Simulation summary

Cd5OTe4 (I-4m2, No. 119); PBEsol; volume 29.2 Å³/atom
BiNi6V (P4/mmm, No. 123), -1% biaxial strain parallel to (001); HISS; volume 11.9 Å³/atom
Ag2AlGaS4 (I-4, No. 82); r²SCAN+rVV10; volume 21.1 Å³/atom
fcc La (Fm-3m, No. 225); PET-OMAD-S (machine-learned potential); volume 33.8 Å³/atom; vs observed: volume = 37.13 Å³/atom (diffraction)
FeGa (Pm-3m, No. 221); r2SCAN; volume 12.7 Å³/atom; vs observed: FeGa (R-3m): volume = 13.33 Å³/atom (diffraction)
Ga2P2Sr (R-3m, No. 166); PET-MAD-S 1.6 (machine-learned potential); volume 22.4 Å³/atom
Mg3Cd (Fm-3m); r2SCAN; volume 21.5 Å³/atom
As2GeHg2P2Sn (C2, No. 5); MS-B86bl; volume 25.6 Å³/atom
CdHg3ZnS5 (R3m), at 1.5 GPa; HSE06; volume 24.1 Å³/atom
Ge3SeTe2 (P3m1), +1.2% biaxial strain in the (0001) plane; LDA; volume 24.8 Å³/atom
AlMo2Rh (Pmmm, No. 47); LDA; volume 14.3 Å³/atom
Ga2LaTi2 (I4/mmm, No. 139); r2SCAN; volume 21.4 Å³/atom